Simulation summary

When a freestanding sheet of molybdenum rhenium selenide (MoReSe<sub>4</sub>) is calculated with r2SCAN, the cell parameter a is 3.262 angstrom, the lattice parameter b is 5.798 angstrom, the mean nearest-neighbour (NN) spacing is 2.510 angstrom and the thickness between the outermost atoms is 3.506 angstrom.
When C<sub>7</sub>H<sub>5</sub>P (#7) (under 1.5 GPa pressure) is calculated with HSE06+D3, the cell parameter a is 3.752 angstrom, the lattice parameter b is 5.578 angstrom, the unit-cell edge length c is 13.49 angstrom, the density ρ is 1.414 g cm⁻³, the mean nearest-neighbour (NN) spacing is 1.162 angstrom and the shortest C–X distance (X in the first shell) is 1.066 angstrom.
When barium molybdenum oxide (Ba<sub>3</sub>MoO<sub>6</sub>) (#12) is calculated with PBEsol, the cell parameter a is 10.39 angstrom, the lattice parameter b is 6.035 angstrom, the unit-cell edge length c is 6.267 angstrom, the density ρ is 6.093 g cm⁻³, the mean nearest-neighbour (NN) spacing is 2.134 angstrom and the β (conventional cell) is 123.1 deg.
When CTe2 (Pbcn) is calculated with HSE06+D3, the cell parameter a is 6.614 angstrom, the lattice parameter b is 8.608 angstrom, the unit-cell edge length c is 8.159 angstrom, the density ρ is 3.821 g cm⁻³, the mean nearest-neighbour (NN) spacing is 1.896 angstrom and the shortest Te–X distance (X in the first shell) is 1.896 angstrom.
We ran r2SCAN on intermetallic Hf<sub>3</sub>Mn<sub>2</sub>Ag (#123) (under 10 GPa pressure) and found that its cell parameter a is 3.099 angstrom, its unit-cell edge length c is 9.944 angstrom, its density ρ is 13.10 g cm⁻³, its mean nearest-neighbour (NN) spacing is 2.682 angstrom, its shortest Hf–X distance (X in the first shell) is 2.611 angstrom and its largest Hf–ligand distance in the first coordination shell is 3.099 angstrom.
When intermetallic NiPdAuZn<sub>3</sub> (#139) (-1.5% equibiaxial strain in (110)) is calculated with r2SCAN, the cell parameter a is 3.978 angstrom, the unit-cell edge length c is 20.61 angstrom, the density ρ is 11.37 g cm⁻³, the mean nearest-neighbour (NN) spacing is 2.583 angstrom, the shortest Zn–X distance (X in the first shell) is 2.479 angstrom and the largest Zn–ligand distance in the first coordination shell is 2.960 angstrom.
When AgCrP2S6 (P2/c) (+2.4% uniaxial strain along [001]) is calculated with r2SCAN+rVV10 (remark: not the ground state), the cell parameter a is 6.771 angstrom, the lattice parameter b is 10.48 angstrom, the unit-cell edge length c is 6.056 angstrom, the density ρ is 3.344 g cm⁻³, the mean nearest-neighbour (NN) spacing is 2.125 angstrom and the shortest Cr–X distance (X in the first shell) is 2.429 angstrom. As measured, AgCrP2S6 (P2/c) has a = 6.745, b = 10.632 Å (powder, X-ray diffraction, on the paper's own axes).
We ran r2SCAN on AgC<sub>4</sub>CuN<sub>6</sub> (#38) and found that its cell parameter a is 31.85 angstrom, its lattice parameter b is 3.487 angstrom, its unit-cell edge length c is 5.966 angstrom, its density ρ is 3.042 g cm⁻³, its mean nearest-neighbour (NN) spacing is 1.314 angstrom and its shortest Ag–X distance (X in the first shell) is 2.039 angstrom.